Computed values

[r2SCAN+D3(BJ)] Hf2TiSe6 (C2/m): calculated band gap = 0.25 eV
[optB86b-vdW] Mo2S2SeTe (C2/m): calculated band gap = 0.73 eV
[HSE06] KCuO2 (Cmcm): calculated band gap = 3.00 eV
[PBEsol] Y2ScZr3N6 (C2/m), (010) surface, 14.7 Å film: calculated band gap = 0.00 eV
[optB88-vdW] Pd2Ti, (001) film, ≈9 Å thick, Pd → Au substitution at the outermost Pd sites: calculated band gap = 0.00 eV
[HSE06] VRb2Cl3F (Immm), (100) surface, 4.2 Å thick layer (remark: not the ground state): calculated band gap = 3.25 eV
[r²SCAN] Ir5Mo (C2/m), (010) surface, 5.8 Å thick layer: calculated band gap = 0.00 eV
[HSE06+D3] Ga3In3SeTe5 (Cm): calculated band gap = 1.48 eV
[HSE06] Zn5MnZr5Hf (Imm2): calculated band gap = 0.00 eV
[HISS] CdBaS2 (Pnma): calculated band gap = 3.16 eV
[HSE06] HfAg2BaSe4 (I222): calculated band gap = 1.67 eV
[r2SCAN+rVV10] YHBrI (P6_3mc): calculated band gap = 3.55 eV
[HSE06] Ti6C5 (C2/m), (110) surface, 8.7 Å thick layer: calculated band gap = 0.00 eV
[HSE06] CdPb4Se2Te3 (Cm): calculated band gap = 0.87 eV
[PBEsol] HgZn4Se3STe (Pm): calculated band gap = 0.00 eV
[HSE06] FeCoPt4Ni2 (I4/mmm), (100) surface, 9.5 Å film: calculated band gap = 0.00 eV
[HSE06] InCuS2 (Pna2_1), (010) surface, 7.7 Å thick layer: calculated band gap = 1.94 eV; vs measured: bulk InCuS2 (chalcopyrite, I-42d): band gap 1.53 eV (300 K)
[PBEsol] Pd4TiHf (Cmmm) (remark: doubtful: it relaxed to a cell whose proportions differ from the given one's by over 8%): calculated band gap = 0.00 eV
[r²SCAN] AlB3PSb2As (Pm): calculated band gap = 0.00 eV
[PBEsol] Y2RhNiAl, (100) film, about 8 Å thick (on the ordered crystal's own axes): calculated band gap = 0.00 eV
[vdW-DF3-opt2] Zn2Rh2Ba (I4/mmm), (100) surface, 11.2 Å thick layer: calculated band gap = 0.00 eV
[HSE06] tetragonal NbYO4 (I4_1/a), (001) surface, 8.2 Å thick layer: calculated band gap = 5.39 eV; vs measured: bulk NbYO4 (monoclinic fergusonite, C2/c): band gap 4.55 eV (powder, UV-vis diffuse reflectance)
[HISS] Bi3AsS3 (P2_1/m): calculated band gap = 1.04 eV
[HSE06] Al8CuRu3 (Immm), (010) surface, 12.5 Å thick layer: calculated band gap = 0.00 eV